Calculated properties

In experiments on SmPd2Al3 (P6/mmm), a = 5.413, c = 4.2 Å (diffraction).
Q: What does BLYP give for SmPd2Al3 [P6/mmm]?
A: The length of lattice vector a is 5.532 Å and the c lattice constant is 4.263 Å.

When PtS2 (P-3m1) is measured, a = 3.542, c = 5.043 Å (CdI2 type, single crystal).
Task: estimate the PBE result for 1T-PtS2 (remark: it relaxed far from the starting structure).
Answer: length of lattice vector a 3.576 Å and c lattice constant 6.492 Å

Measurements on CdGa2S4 (I-4) find a = 5.577, c = 10.08 Å (defect chalcopyrite, 298 K).
Task: estimate the r2SCAN result for cadmium thiogallate (CdGa2S4).
Answer: length of lattice vector a 5.599 Å and c lattice constant 10.204 Å

In experiments on CaH2 (Pnma), the volume is 12.25 Å³/atom (150 K, diffraction).
Q: What does LAK give for cotunnite-type CaH2?
A: The cell volume per atom is 11.9 Å³ per atom.

Task: estimate the RPBE result for CdCl2-type NiI2 (remark: in its own antiferromagnetic order).
Answer: total magnetic moment per atom 0.00 μB/atom

Task: estimate the BEEF-vdW result for Cs2AgBiCl6 double perovskite.
Answer: bulk modulus K 21 GPa

In the lab, SnO2 (P42/mnm) shows a Debye temperature of 563 K (rutile).
Q: What does PBE0 give for tetragonal rutile SnO2?
A: The θ_Debye is 554 K.

Q: What does HSE06+D3 give for Nb2CAs MAX phase [P63/mmc, no. 194] (remark: without LO-TO splitting)?
A: The maximum zone-center phonon frequency (no LO-TO splitting) is 665 cm^-1.